DFT results

[MACE-MPA-0 (machine-learned potential)] B1 scandium monoselenide: bulk modulus = 72 GPa
[LDA] ScGaAl2N4 (Pm), +1.6% biaxial strain in the (001) plane, other dimensions held: hole mass (harmonic mean over directions) = 3.640 m_e
[GGA-PBEsol] Ag1 Bi1 Cl4, ultrathin sheet, lattice fixed to that of NaBiCl₄: ionization potential = 6.24 eV
[GGA-PBE] C2 Ta1 Ti1 (R3m), +2% biaxial strain parallel to (0001), zero out-of-plane strain: density of states within about 0.2 eV of the Fermi level = 0.370 states/eV per atom, mean Fermi velocity = 4.669 10⁵ m/s, energy relative to the unstrained cell = 13.98 meV/atom, mean in-plane stress, positive in tension = 7.977 GPa
[GGA-PBEsol] YNi2Si2 (I4/mmm), at 4 GPa: lattice constant a = 3.890 Å, lattice constant c = 9.380 Å, density = 6.142 g/cm³, mean distance to the nearest neighbour = 2.409 Å, shortest distance from Si to its first shell of neighbours = 2.263 Å, longest distance from Si to its first shell of neighbours = 2.377 Å [measured: YNi2Si2 (I4/mmm) at ambient pressure: a = 3.963, c = 9.544 Å (powder X-ray diffraction)]
[modified Tersoff (force field)] hexagonal diamond Si (P63/mmc), -1.5% biaxial strain in the (0001) plane: lowest optical phonon at the zone centre (negative if imaginary) = 188.1 cm⁻¹
[GGA-PBE] Na1 Ni1 Se2 (C2/c): density of states within about 0.2 eV of the Fermi level = 0.665 states/eV per atom
[PBEsol+D3] ordered Ge₀.₄Si₀.₆O₂ (C2): hole mass (harmonic mean over directions) = 2.198 m_e
[MACE-MPA-0 (machine-learned potential)] Ge3S2Se (P-3m1) (remark: without LO-TO splitting): highest zone-center phonon frequency = 235 cm⁻¹
[optB88-vdW] 1T-hafnium(IV) selenide (P-3m1): lowest optical phonon at the zone centre (negative if imaginary) = 91.45 cm⁻¹
[GFN1-xTB (tight binding)] ordered Sn₀.₂₅Si₀.₇₅ (P3m1), under uniaxial strain of +3.6% in the [1-100] direction, other dimensions fixed: energy relative to the unstrained cell = 10.80 meV/atom, uniaxial stress, positive in tension = 3.881 GPa
[GGA-PBE] Li2 O6 Os1 Pt1 (R-3): volume = 10.2 Å³ per atom
[RPBE] Cu6 Nb7 (R-3m): theoretical band gap = 0.00 eV
[GGA-PBE] Ta2Nb4C3N3 (P3m1): lattice constant a = 3.036 Å, lattice constant c = 16.44 Å, density = 10.27 g/cm³, mean distance to the nearest neighbour = 2.204 Å
[r²SCAN] Pd1 S1 Se1 (P2₁/c) (remark: doubtful: it includes the strain energy of another functional's geometry): formation energy = -0.32 eV per atom
[GGA-PBEsol] V6PtPd (P4/mmm): theoretical band gap = 0.00 eV
[LDA] Al1 Ga2 N3 (P-3m1): theoretical smallest direct gap = 2.661 eV [measured: Al1 Ga2 N3 (alloy, P63mc): band gap 4.09 eV (film, photoluminescence peak)]
[optB88-vdW] Mo1 Si6 W2 (C222), -0.5% uniaxial strain parallel to [001] (remark: without LO-TO splitting): highest zone-center phonon frequency = 407 cm⁻¹
[SevenNet-l3i5 (machine-learned potential)] As1 Ba1 Li1 (P-6m2): volume = 27.7 Å³ per atom
[HSE06@PBE] wurtzite ZnO (P63mc): theoretical smallest direct gap = 2.581 eV [measured: band gap 3.4 eV]
[GFN1-xTB (tight binding)] fcc palladium: volume = 15.8 Å³ per atom [measured: volume 14.75 Å³/atom (diffraction)]
[LDA] Cd2 Sc1 (I4₁/amd), lattice fixed to that of ScZn₂: density of states within about 0.4 eV of the Fermi level = 0.689 states/eV per atom
[PBE0@PBE] Ga1 In1 O3 (Cm): theoretical smallest direct gap = 3.835 eV [measured: Ga1 In1 O3 (β-Ga2O3 type, C2/m): band gap 3.3 eV (approximate)]
[vdW-DF-C09] Ge1 Ni1 P2 Se6 (C2): theoretical band gap = 0.00 eV
[RPBE] hexagonal Pd₂Ge (P-62m), ε_biax = +3% in the (0001) plane: theoretical band gap = 0.00 eV
[EAM (force field)] Ta2 W1 (P-3m1) (remark: without LO-TO splitting): highest zone-center phonon frequency = 170 cm⁻¹
[GGA-PBE] CsCl-type VMn, sheared by +5.4% between the [001] and [110] axes (remark: doubtful): density of states within about 0.2 eV of the Fermi level = 0.368 states/eV per atom
[GGA-PBEsol] Hf3Ge3N8 (R3) (remark: doubtful): formation energy = -0.70 eV per atom
[GGA-PBEsol] SrAl2SnO6 (R32), on the lattice of BaAl2SnO6 (remark: doubtful): hole mass (harmonic mean over directions) = 2.159 m_e
[r²SCAN] β-brass (CuZn), ε_biax = -1.2% in the (110) plane: density of states within about 0.2 eV of the Fermi level = 0.232 states/eV per atom, mean Fermi velocity = 13.50 10⁵ m/s, energy relative to the unstrained cell = 2.552 meV/atom, mean in-plane stress, positive in tension = -3.080 GPa
[GGA-PBE] Al3 Ga1 In2 P6 (P3m1): bulk modulus = 72 GPa
[SevenNet-0 (machine-learned potential)] NiAgCu2 (P2) (remark: without LO-TO splitting): highest zone-center phonon frequency = 248 cm⁻¹